Compound	Space group	System	Functional	Result	measured
BiInSe3	R-3m	-	HSE06 hybrid DFT	computed least direct gap 0.88 eV	-
CdPo	#216	-	HSE06 hybrid DFT	computed least direct gap 0.18 eV	-
Bi3InO6	R-3	no spin	r²SCANh	computed least direct gap 3.44 eV; density 8.42 g/cm³	-
CuO<sub>3</sub>Ta	#167	-	HSE06 hybrid DFT	computed least direct gap 2.25 eV; computed band gap with spin-orbit coupling 2.16 eV; density 8.80 g/cm³; energy above competing phases 73 meV/atom	band gap = 2.23 eV (powder, diffuse reflectance)
ordered Hf<sub>0.5</sub>Ti<sub>0.5</sub>O<sub>2</sub>	#18	-	HSE06 hybrid DFT	computed least direct gap 4.38 eV; computed band gap with spin-orbit coupling 4.38 eV; density 7.19 g/cm³; energy above competing phases 56 meV/atom	Hf0.5Ti0.5O2 (Pbcn): density = 7.21 g/cm³; Hf0.5Ti0.5O2 (orthorhombic, Pbcn): optical gap = 3.42 eV (film, as deposited, indirect allowed transition, XPS Hf:Ti 0.48:0.52, optical absorption)
Ge<sub>4</sub>LiNaO<sub>9</sub>	#29	-	HSE06 hybrid DFT	computed least direct gap 4.81 eV; computed band gap with spin-orbit coupling 4.81 eV; density 4.40 g/cm³; energy above competing phases -6 meV/atom	-
raspite (O<sub>4</sub>PbW)	#14	-	r2SCAN meta-GGA	computed least direct gap 3.15 eV	optical gap = 3.75 eV (6 K, exciton band from reflectance with Kramers-Kronig analysis)
La<sub>2</sub>O<sub>5</sub>Sr<sub>2</sub>	#63	-	r2SCAN meta-GGA	computed least direct gap 3.62 eV	-
Bi<sub>4</sub>PbTe<sub>7</sub>	#164	-	HSE06 hybrid DFT	computed least direct gap 0.74 eV; computed band gap with spin-orbit coupling 0.18 eV	band gap = 0.2 eV
Li<sub>2</sub>O<sub>7</sub>P<sub>2</sub>Pd	#74	-	HSE06 hybrid DFT	computed least direct gap 2.96 eV; computed band gap with spin-orbit coupling 2.94 eV	-
Ag<sub>2</sub>HgSSe<sub>3</sub>Si	#8	-	HSE06 hybrid DFT	computed least direct gap 1.20 eV	-
TlGe3SbTe5	R3m	-	HSE06 hybrid DFT	computed least direct gap 0.74 eV	-